DFT results

We ran r2SCAN+rVV10 on ZrTi2SnTe8 (#3) and found that its calculated VBM–CBM gap is 0.00 eV.

When Ti3Ru2Cu (P4/mmm) is calculated with WC, the calculated VBM–CBM gap is 0.00 eV.

We ran r2SCAN0 on rocksalt barium monosulfide (#225) (+0.8% (111) biaxial strain) and found that its calculated VBM–CBM gap is 3.97 eV. When unstrained BaS (NaCl type, Fm-3m) is measured, the band gap is 3.81 eV (single crystal, 2 K, indirect, X conduction band to Γ valence band).

We ran DFT (r2SCAN) on Ti8Al4CN3 (P-3m1) (-3% uniaxial strain along [1-100], other dimensions held) and found that its calculated VBM–CBM gap is 0.00 eV.

When Ga2S3 (R-3m) (at 4.5 GPa) is calculated with r2SCAN+D3(BJ) (remark: doubtful: the gap is so narrow that the bands may be crossed or inverted), the calculated VBM–CBM gap is 0.10 eV. In the lab, Ga2S3 (Cc) at ambient pressure shows a band gap of 3.2 eV.

We ran DFT (PBEsol) on C15 RbBi2 and found that its calculated VBM–CBM gap is 0.00 eV. In the lab, it shows a band gap of 0 eV (a metal, no gap).

When KIn2GaI4 (#10) is calculated with MN15, the calculated VBM–CBM gap is 3.07 eV.

When open-framework elemental silicon (Si24) (uniaxial strain ε = -0.8% along [001]) is calculated with hybrid DFT (HSE06), the calculated VBM–CBM gap is 1.04 eV. As measured, unstrained Si (Cmcm) has a band gap of 1.29 eV (powder, optical absorption edge).

We ran r2SCAN+rVV10 on Ge5H10N2Te2 (#15) (under an applied pressure of 6 GPa) and found that its calculated VBM–CBM gap is 2.04 eV.

When Hf2ZrGeSe8 (#65) is calculated with DFT-LDA, the calculated VBM–CBM gap is 0.00 eV.

When CH7N7O4 (#7) (+1.2% (001) biaxial strain) is calculated with HSE06+D3(BJ), the calculated VBM–CBM gap is 3.84 eV.

We ran DFT (PBEsol) on PtTi7 (#225) and found that its calculated VBM–CBM gap is 0.00 eV.

When La3NbO7 (#62) (-2.4% (100) biaxial strain) is calculated with r2SCAN+SOC, the calculated VBM–CBM gap is 3.35 eV. Experimentally, unstrained La3NbO7 (phase not stated) has a band gap of 3.9 eV (powder).

When La2YCu3O6 (#12) is calculated with hybrid DFT (HSE06), the calculated VBM–CBM gap is 3.88 eV.

We ran r2SCAN50 on C24H20Si (#114) and found that its calculated VBM–CBM gap is 7.52 eV.

We ran WC on SrAg4Zn (#187) (+2% (0001) biaxial strain) and found that its calculated VBM–CBM gap is 0.00 eV.